First-principles data

Within r2SCAN+D3(BJ)-ATM, Ca1 Rh2 Y1 [#65] is found to have a density of states within about 0.4 eV of the Fermi level of 0.385 states/eV per atom.
TaNb2N [C2/m] was studied in hybrid DFT (HSE06), where its volume equals 14.7 Å³/atom.
Within DFT-PBEsol, Hf1 In3 Ti2 [#164] is found to have a bulk modulus of 98 GPa.
Ag1 Cd1 Cu1 S4 Sn1 [#82] was studied in DFT-PBEsol, where its elastic constant C44 equals 28.29 GPa, its Poisson's ratio (Hill average) equals 0.365, its longitudinal speed of sound in a polycrystal equals 4.380 km/s, its transverse speed of sound in a polycrystal equals 2.016 km/s and its elastic Debye temperature equals 240.8 K.
Within MACE-MPA-0 (machine-learned potential), C1 Hf3 N3 Ti1 [#47] is found to have a volume of 11.3 Å³/atom.
HfCrSi2C4 [P3m1] was studied in rMS-RPBEl, where its formation energy equals 0.08 eV/atom.
Within vdW-DF-cx, ordered SrCaCdAsSb0.5P0.5 [#8] is found to have a volume of 26.7 Å³/atom.
Cl5 Cs2 S1 Ta1 [#107] was studied in hybrid DFT (HSE06), where its calculated band gap equals 3.45 eV.
Within DFT (r2SCAN), Ca1 Ge1 Si1 Zn2 [#63] is found to have a density of states within about 0.4 eV of the Fermi level of 0.211 states/eV per atom and a highest zone-centre vibration of the computed cell of 377.8 cm⁻¹.
HgBr2 [P3m1] was studied in r2SCAN+rVV10, where its formation energy equals -0.73 eV/atom. In experiments on HgBr2 (Cmc21), the formation enthalpy is -169 kJ/mol (at 298 K).
PdO2 (palladium dioxide) [#166] (cell parameters taken from NiO2) was studied in LDA+U (remark: doubtful: it relaxed to a cell whose proportions differ from the given one's by over 8%), where its lowest optical phonon at the zone centre (negative if imaginary) equals 554.9 cm⁻¹.
Within hybrid DFT (HSE06), ordered In0.5Al0.5Sb [#160] (under uniaxial strain of +1.6% in the [11-20] direction, other dimensions fixed) is found to have a calculated band gap of 0.92 eV.